crystal	symmetry	system	functional	remark	result	expt.
NiCu	Pm-3m	at 12 GPa	PW91	doubtful	density of states within about 0.2 eV of the Fermi level 1.222 states/eV per atom	-
NaZnF3	Pnma	+3% biaxial strain in the (001) plane	r²SCAN	-	lattice constant a 5.761 Å; lattice constant b 7.937 Å; lattice constant c 5.192 Å; density 4.067 g/cm³; mean distance to the nearest neighbour 2.081 Å; shortest distance from Na to its first shell of neighbours 2.263 Å	NaZnF3 (Pnma): a = 5.579, b = 7.765, c = 5.409 Å (293 K, diffraction, on the paper's own axes)
zinc-blende GaN	F-43m, no. 216	-	PBE0@PBE	-	theoretical band gap 3.4 eV	band gap 3.23 eV (zincblende, direct, modulated photoreflectance)
Ti6SnSb	P-6m2	at 7.5 GPa	GGA-PBE	-	density of states within about 0.2 eV of the Fermi level 1.167 states/eV per atom	-
N₂TaW	P3m1, no. 156	-1.6% biaxial strain in the (0001) plane	PET-OMAD-S (machine-learned potential)	-	volume 12 Å³ per atom	-
GaNi₅Zn₄	P4/m, no. 83	-2.4% uniaxial strain along [001]	r²SCAN	-	volume 12 Å³ per atom	-
ordered AlP₀.₇₅As₀.₂₅	Amm2, no. 38	+2% biaxial strain in the (001) plane	GGA-PBE	-	volume 22 Å³ per atom	-
ordered Mo₀.₇₅W₀.₂₅S₂	Imm2, no. 44	+1.5% uniaxial strain along [001]	GFN1-xTB (tight binding)	doubtful	hole mass (harmonic mean over directions) 1.229 m_e	-